r2SCAN+rVV10 predicts that Ba2As (space group I4/mmm, No. 139) has a mass per unit volume of 5.23 g cm⁻³, a ΔE vs. competing phases of 65 meV atom⁻¹ and a Fermi-level density of states of 0.49 per eV per atom.
r2SCAN+rVV10 gives ScB3S6 (space group P2/m, No. 10) a calculated smallest direct band-gap energy Eg,dir of 1.25 eV.
r2SCAN+U predicts that NiTl2GeO5 (space group P21, No. 4) has an atomic volume of 14.3 Å³/atom.
r2SCAN predicts that Cu2LaO4 (space group C2/c, No. 15) (remark: the magnetic order is undecided) has a total magnetic moment per atom of 0.00 Bohr magnetons per atom.
HSE06 predicts that cubic plumbous fluoride has a calculated band-gap energy of 5.73 eV. In the lab, it shows a band gap of 5.0 eV (cubic).
r2SCAN+U predicts that NbCoF6 (space group I4/mmm, No. 139) (remark: the magnetic order is undecided) has a largest atomic magnetic moment of 2.57 Bohr magnetons, a saturation magnetic polarisation Js of 0.32 T and a FM stabilisation energy against the most favourable competing order of 0.0 meV per magnetic atom.
r2SCAN+U gives Fe4GeO8 (space group R3m, No. 160) a mass per unit volume of 2.83 g cm⁻³ and a ΔE vs. competing phases of 232 meV atom⁻¹.
r2SCAN+rVV10 predicts that molybdic anhydride (MoO3) (space group P21/c, No. 14) has an atomic volume of 12.0 Å³/atom. Experimentally, MoO3 (Pnma) has a volume of 12.69 Å³/atom (diffraction).
diffusion Monte Carlo on cohesion (with LDA's fixed nodes, against r2SCAN) gives calcium silicon nitride (CaSiN2) (space group I-42d, No. 122) a DMC correction to the cohesive energy of -0.03 eV/atom.
HSE06 fit to orders gives spinel cobalt(II) chromite (space group Fd-3m, No. 227) (transition: Curie) a Curie–Weiss temperature ΘCW from a spin-model fit to HSE06 energies of magnetic orders of -288 K. Measurements on it find a Curie-Weiss temperature of -600 K (on a bulk sample).
r2SCAN predicts that FeNbB (space group P-62m, No. 189) has an atomic volume of 11.1 Å³/atom. In experiments on it, the volume is 11.22 Å³/atom (diffraction).
r2SCAN gives CuNiVMg3 (space group F-43m, No. 216) a compression modulus of 76 GPa.
G0W0@HSE06 predicts that pyrite platinum dinitride has a lowest direct HSE06+G0W0 bandgap of 2.85 eV and a G0W0 offset of the lowest direct gap above the band gap (HSE06 starting point) of 0.35 eV.
r2SCAN+rVV10 predicts that IrBi2O5 (space group Pbam, No. 55) has a largest atomic magnetic moment of 0.32 Bohr magnetons, a saturation magnetic polarisation Js of 0.00 T, a Fermi-level spin polarization magnitude of 0.00 % and a FM stabilisation energy against the most favourable competing order of -11 meV per magnetic atom.
r2SCAN+rVV10 predicts that CrTeI (space group F-43m, No. 216) has a total magnetic moment per atom of 0.00 Bohr magnetons per atom.
r2SCAN predicts that Ta2EuS6 (space group P21/c, No. 14) has an atomic volume of 22.9 Å³/atom.
SCAN gives NbLiN2 (space group R-3m, No. 166) (type: chalcopyrite) a relative total energy ΔE of the chalcopyrite structure of 46 meV atom⁻¹.
r2SCAN+rVV10 gives GeV2S7 (space group P1, No. 1) a mass per unit volume of 2.98 g cm⁻³, a ΔE vs. competing phases of 56 meV atom⁻¹, an atomisation energy per atom of 4.25 eV/atom and a Fermi-level density of states of 0.17 per eV per atom.
r2SCAN predicts that TiAl3LiNaCs3F18 (space group Cm, No. 8) has an atomic volume of 17.4 Å³/atom.
the spin-polarised Bethe-Salpeter equation (on G0W0's levels from HSE06) predicts that Ti2Si2O7 (space group P21/c) has a lowest d-d exciton energy (BSE) of 0.04 eV.
r2SCAN predicts that Sr2MgO2(SO4) (space group Pmma) has a mass per unit volume of 4.20 g cm⁻³.
r2SCAN+rVV10 predicts that Sb2Po2Te (space group P-3m1) has an atomic volume of 34.6 Å³/atom.
r2SCAN predicts that Al17BeFe9 (space group I4mm, No. 107) has a largest atomic magnetic moment of 0.92 Bohr magnetons, a saturation magnetic polarisation Js of 0.00 T, a Fermi-level spin polarization magnitude of 0.00 % and a FM stabilisation energy against the most favourable competing order of -14 meV per magnetic atom.
r2SCAN predicts that Ru2Sm2Ce (space group C2/c, No. 15) has an atomic volume of 23.4 Å³/atom.
a photovoltaic cell's simulation (drift-diffusion, with HSE06's gap and AMSET on r2SCAN's bands) gives Mg8Bi2Te5 (space group C2, No. 5) (light: 520, lifetime: 1, gap: HSE06, bands: semilocal) a ηPV (520 nm laser illumination) of 49.0 %, an open-circuit voltage (VOC) at a laser wavelength of 520 nm of 1.46 V, a zero-bias spectral responsivity (SR) at a laser wavelength of 520 nm of 406 mA/W and a PV cell fill factor under monochromatic laser light at 520 nm of 83 %.
the learned potential PET-OMat, at its own relaxed structure and not DFT's predicts that AlHo2 (space group I4/mcm, No. 140) has a volume V after geometry optimisation with a machine-learned force field of 27.71 Å³/atom, a MLIP formation energy (MLIP-relaxed structures) of -0.200 eV/atom and an energy relative to competing phases from a machine-learning potential at its own optimized geometries of 101 meV atom⁻¹.
r2SCAN+rVV10 gives Ta2FeTe6 (space group C2/m, No. 12) a total magnetic moment per atom of 0.20 Bohr magnetons per atom.
G0W0@r2SCAN predicts that yttrium disulfide (YS2) (space group P21/c, No. 14) has a G0W0-corrected r2SCAN minimum direct band gap of 3.83 eV and an offset of the smallest direct gap above the band gap in G0W0 starting from r2SCAN of 0.14 eV.
HSEsol predicts that NiSbAs (space group Cc, No. 9) has a calculated smallest direct band-gap energy Eg,dir of 1.07 eV, a bandgap calculated with spin–orbit coupling (SOC) of 0.76 eV, a mass per unit volume of 7.23 g cm⁻³ and a ΔE vs. competing phases of 112 meV atom⁻¹.
r2SCAN+rVV10 gives AlSbSiO6 (space group P42nm, No. 102) an atomic volume of 9.3 Å³/atom.
HSE06 predicts that TiPtPb (space group F-43m) has a calculated band-gap energy of 1.10 eV.
r2SCAN predicts that RuBi3Sr2O12 (space group C2, No. 5) has a largest atomic magnetic moment of 1.46 Bohr magnetons, a saturation magnetic polarisation Js of 0.00 T and a FM stabilisation energy against the most favourable competing order of -51 meV per magnetic atom.